Calculated properties

compound; space group; case; method; remark; result; lab value
cinnabar-type HgTe; -; (0001) biaxial strain, ε = +1.5%; DFT (r2SCAN); -; volume 33.5 Å^3/atom; unstrained HgTe (F-43m): volume = 33.70 Å³/atom (diffraction)
tungsten molybdenum oxide WMoO6; P21/m; (001) biaxial strain, ε = +2%; DFT-PBE; -; calculated lowest direct bandgap 2.539 eV; -
LuNi2B2C; I4/mmm; -; optB86b-vdW; -; calculated electronic band gap 0.00 eV; band gap = 0 eV (a metal, no gap)
GePbCSn; R3m; -; DFT (LDA); -; E_f 0.85 eV per atom; -
titanium platinum silicide TiPtSi2; Pm; -; DFT-PBE; -; N(E) within ~0.4 eV of E_F 0.591 states/eV per atom; -
Ga3Zn; Pm-3m; -; DFT (r2SCAN); doubtful: it includes the strain energy of another functional's geometry; E_f 0.13 eV per atom; -
scandium indium gallium nitride Sc2In3GaN6; Cm; (001) biaxial strain, ε = +2.4%; DFT-PBEsol; -; m_e* 0.16 m_0; -
Pt; Im-3m; -; PBE+SOC; -; N(E) within ~0.2 eV of E_F 0.979 states/eV per atom; -